Q: What does PBEsol give for AlGaCO (P3m1) (+3.6% axial strain in the [0001] direction)?
A: The V/N is 12 Å³/atom.

Q: What does PBE give for filled skutterudite Os4CaSb12 (Im-3)?
A: The V/N is 25 Å³/atom.

When unstrained CO2 (Pa-3) is measured, the volume is 14.82 Å³/atom (150 K, diffraction).
Q: What does PET-OMat-S (machine-learned potential) give for alpha-cristobalite-like carbon dioxide (P41212) ((001) in-plane biaxial strain of -3.6%)?
A: The V/N is 7 Å³/atom.

Experimentally, MgO (Fm-3m) has a volume of 9.34 Å³/atom (diffraction).
Q: What does PBEsol give for magnesium oxide?
A: The V/N is 9 Å³/atom.

Measurements on SrCaSi (Pnma) find a volume of 30.63 Å³/atom (diffraction).
Task: estimate the PET-MAD-S 1.6 (machine-learned potential) result for SrCaSi (Pnma).
Answer: V/N 30 Å³/atom

Task: estimate the PBEsol result for TiSnPb2O6 (P4/mmm).
Answer: V/N 13 Å³/atom

Q: What does PBEsol give for TaK2SbO6 (Fm-3m)?
A: The V/N is 13 Å³/atom.

Task: estimate the PET-MAD-S 1.6 (machine-learned potential) result for Ni2NF (P-4m2).
Answer: V/N 10 Å³/atom

Q: What does PBE give for ThCr2Si2-type Pd2BaAs2?
A: The V/N is 22 Å³/atom.

Task: estimate the PBE+D3(BJ) result for ReW2TaSe8 (Pmm2).
Answer: V/N 20 Å³/atom

Task: estimate the PET-OMAD-S (machine-learned potential) result for TaPbP2Cl (Ima2).
Answer: V/N 22 Å³/atom

Task: estimate the MACE-MPA-0 (machine-learned potential) result for scandium tantalate (P-4m2).
Answer: V/N 11 Å³/atom